Rh2Ni (P-3m1) by GGA-PBEsol → density of states within about 0.2 eV of the Fermi level 1.626 states/eV per atom, mean Fermi velocity 3.414 10⁵ m/s, spin polarisation near the Fermi level -12.15 %, shear modulus (Hill average) 141.1 GPa, Young's modulus (Hill average) 360.0 GPa, elastic constant C11 489.1 GPa
AuNi3Sn4 (C2/m) by GGA-PBE → density of states within about 0.2 eV of the Fermi level 0.511 states/eV per atom
selenium (Pbam) by DFT-LDA → density of states within about 0.2 eV of the Fermi level 0.470 states/eV per atom
TiOsP (P-62m), biaxial ε∥ = -2%, (10-10) plane by rSCAN (remark: doubtful: the average over energy may be far from the value at the Fermi level itself, and can even change the other way) → density of states within about 0.2 eV of the Fermi level 0.656 states/eV per atom
Sc2Bi2As3Cl3 (C2/m) by PBE+D3(BJ) → density of states within about 0.2 eV of the Fermi level 0.141 states/eV per atom
Fe5Ni3Pt2 (R-3m) by GGA-PBE → density of states within about 0.2 eV of the Fermi level 1.354 states/eV per atom, spin polarisation near the Fermi level -77.77 %, largest spin moment on one atom 2.918 μB
LaPb3 (Pm-3m) by r2SCAN meta-GGA (remark: doubtful) → density of states within about 0.2 eV of the Fermi level 0.637 states/eV per atom, mean Fermi velocity 5.450 10⁵ m/s
RuCu3 (P4/mmm), +4.5% shear strain between [110] and [001] by LAK → density of states within about 0.2 eV of the Fermi level 0.754 states/eV per atom, mean Fermi velocity 4.393 10⁵ m/s
Hf5C2N3 (R-3m), biaxial ε∥ = +2.4%, (0001) plane by GGA-PBEsol → density of states within about 0.2 eV of the Fermi level 0.234 states/eV per atom
ordered PtPdGe0.5Si1.5 (Pm) by GGA-PBE → density of states within about 0.2 eV of the Fermi level 0.289 states/eV per atom
ZrCuSiAs (P4/nmm) by DFT-LDA → density of states within about 0.2 eV of the Fermi level 0.186 states/eV per atom
NbSiC2 (P63mc) by rVV10 → density of states within about 0.2 eV of the Fermi level 0.432 states/eV per atom
AlB2-type scandium diboride, P = 6 GPa by GGA-PBEsol → density of states within about 0.2 eV of the Fermi level 0.301 states/eV per atom, mean Fermi velocity 6.137 10⁵ m/s
Ag2BiSbO6 (R3) by MS2 (remark: doubtful: the average over energy may be far from the value at the Fermi level itself, and can even change the other way) → density of states within about 0.2 eV of the Fermi level 0.147 states/eV per atom
BC2As (Pmm2), biaxial ε∥ = +2%, (100) plane by r2SCAN meta-GGA → density of states within about 0.2 eV of the Fermi level 0.018 states/eV per atom
simple cubic silicon, P = 10 GPa by GGA-PBEsol → density of states within about 0.2 eV of the Fermi level 0.396 states/eV per atom, mean Fermi velocity 13.39 10⁵ m/s
Co (Fm-3m) by GGA-PBE → density of states within about 0.2 eV of the Fermi level 1.188 states/eV per atom, mean Fermi velocity 3.697 10⁵ m/s, spin polarisation near the Fermi level -74.44 %, shear modulus (Hill average) 101.3 GPa, Young's modulus (Hill average) 262.0 GPa, elastic constant C11 291.9 GPa; vs experiment: Young's modulus = 199.7 GPa (β (fcc), 298 K), C11 = 225 GPa (298 K); Co (P63/mmc): shear modulus = 76.532 GPa
Ni2GeSi (P21/m) by GGA-PBE → density of states within about 0.2 eV of the Fermi level 0.292 states/eV per atom
CrTiCN (R3m), constrained to the VTiCN lattice by SCAN → density of states within about 0.2 eV of the Fermi level 0.369 states/eV per atom, mean Fermi velocity 3.697 10⁵ m/s, spin polarisation near the Fermi level 50.60 %, largest spin moment on one atom 2.423 μB
Pb2SbVO6 (Amm2), +1% uniaxial strain along [010] by GGA-PBEsol → density of states within about 0.2 eV of the Fermi level 0.318 states/eV per atom, spin polarisation near the Fermi level 84.52 %, largest spin moment on one atom 1.354 μB, energy relative to the unstrained cell 0.683 meV/atom, uniaxial stress, positive in tension 1.851 GPa
rhodium germanide (Pnma), uniaxially strained by +1.6% along [100] by r2SCAN meta-GGA → density of states within about 0.2 eV of the Fermi level 0.435 states/eV per atom, energy relative to the unstrained cell 2.420 meV/atom, uniaxial stress, positive in tension 3.221 GPa
Lu2VCrO6 (P4/mmm) by GGA-PBE → density of states within about 0.2 eV of the Fermi level 0.319 states/eV per atom, largest spin moment on one atom 2.540 μB
Co2Ni2SiGe3 (Pm), -0.8% biaxial strain in the (001) plane by GGA-PBEsol → density of states within about 0.2 eV of the Fermi level 0.371 states/eV per atom, energy relative to the unstrained cell 1.596 meV/atom, mean in-plane stress, positive in tension -2.346 GPa
NbWS2Se2 (P3m1), biaxial ε∥ = -2.4%, (0001) plane by GFN1-xTB (tight binding) → density of states within about 0.2 eV of the Fermi level 0.754 states/eV per atom, energy relative to the unstrained cell 10.77 meV/atom, mean in-plane stress, positive in tension -4.217 GPa
WC-type niobium nitride by r2SCAN+rVV10 → density of states within about 0.2 eV of the Fermi level 0.094 states/eV per atom
rock-salt TiN (Fm-3m), +3.6% biaxial strain in the (001) plane, other dimensions held by GGA-PBE → density of states within about 0.2 eV of the Fermi level 0.475 states/eV per atom, mean Fermi velocity 6.421 10⁵ m/s, energy relative to the unstrained cell 46.68 meV/atom, mean in-plane stress, positive in tension 19.78 GPa
AgCd2FeTe4 (Cm) by GGA-PBE → density of states within about 0.2 eV of the Fermi level 0.565 states/eV per atom, spin polarisation near the Fermi level -33.39 %, largest spin moment on one atom 3.233 μB
Ti2W (Cmmm) by GGA-PBE → density of states within about 0.2 eV of the Fermi level 1.587 states/eV per atom
Mn2FeNi (P4/mmm) by rSCAN → density of states within about 0.2 eV of the Fermi level 0.583 states/eV per atom, mean Fermi velocity 3.813 10⁵ m/s, spin polarisation near the Fermi level -62.67 %, largest spin moment on one atom 3.429 μB
Ti2NbCN2 (I4mm) by GGA-PBEsol → density of states within about 0.2 eV of the Fermi level 0.312 states/eV per atom, Drude plasma energy (mean over directions) 6.858 eV, Drude plasma energy (in the basal plane) 7.846 eV, Drude plasma energy (along c) 4.239 eV, resistivity times mean free path, ρλ (mean over directions) 7.928 10⁻¹⁶ Ω m², resistivity times mean free path, ρλ (in the basal plane) 6.282 10⁻¹⁶ Ω m²
Zr2TiPtSi4 (Pm), +1% biaxial strain in the (100) plane by GGA-PBEsol → density of states within about 0.2 eV of the Fermi level 0.477 states/eV per atom
hcp Ru (P63/mmc), at 2.5 GPa by MS2 → density of states within about 0.2 eV of the Fermi level 0.772 states/eV per atom, mean Fermi velocity 6.676 10⁵ m/s